With DFT-PBEsol, we obtain for CsRb2Ir3Se6 [Cm, #8] a volume of 24.0 Å³ per atom.
With revTPSS, we obtain for MgScHf [P3m1, #156] a volume of 22.7 Å³ per atom.
Calculations on Ba2ZrSnO6 [Fm-3m, #225] with DFT (r2SCAN) yield a volume of 14.5 Å³ per atom.
Calculations on Ni3CuPt2 [C2/m] with DFT (r2SCAN) yield a volume of 12.6 Å³ per atom.
With DFT (r2SCAN), we obtain for Sr2CdO3 [P-3m1, #164] a volume of 15.7 Å³ per atom.
Calculations on RbKZnSn [P21/m, #11] (+3.6% biaxial strain parallel to (001)) with DFT (LDA) yield a volume of 34.9 Å³ per atom.
With SCAN0, we obtain for NaLiSO4 [I-4] a volume of 13.1 Å³ per atom. In the lab, NaLiSO4 (P31c) shows a volume of 11.83 Å³/atom (296 K, diffraction).
Calculations on Ta3NbVN5 [P3m1, #156] with HISS yield a volume of 10.1 Å³ per atom.
With r²SCAN+D3(BJ), we obtain for TiTaSnSe6 [P3m1, #156] a volume of 23.4 Å³ per atom.
Calculations on zinc blende indium(III) phosphide with r²SCAN50 yield a volume of 24.9 Å³ per atom. As measured, it has a volume of 25.41 Å³/atom (diffraction).
Calculations on TaNbSi [Fmmm, #69] with SevenNet-l3i5 (machine-learned potential) yield a volume of 16.4 Å³ per atom.
Calculations on tellurium disulfide [R-3m, #166] (-2% biaxial strain parallel to (0001)) with rVV10 yield a volume of 25.1 Å³ per atom.